Simulation summary

At the DFT-PBEsol level, chromatite (calcium chromate) (remark: doubtful) shows a linear thermal expansivity normal to the c-axis at 300 K of 5.038 ×10⁻⁶ K⁻¹. In experiments on it, the linear thermal expansion coefficient is 20.6 10⁻⁶/K (powder, along c, 298 to 848 K, variable-temperature X-ray diffraction). According to DFT-PBEsol, HfRu2Ge (space group P4/mmm) (remark: doubtful: the k-mesh, or the interpolation on it, may be too coarse) has a linear thermal expansivity normal to the c-axis at 300 K of 7.043 ×10⁻⁶ K⁻¹ and a c-axis coefficient of thermal expansion (CTE) at 300 K of 9.655 ×10⁻⁶ K⁻¹. At the DFT-r2SCAN level, tetragonal Ru₂TiGe (space group P4/mmm, #123) (remark: doubtful: the k-mesh, or the interpolation on it, may be too coarse) shows a linear thermal expansivity normal to the c-axis at 300 K of 6.316 ×10⁻⁶ K⁻¹ and a c-axis coefficient of thermal expansion (CTE) at 300 K of 9.948 ×10⁻⁶ K⁻¹.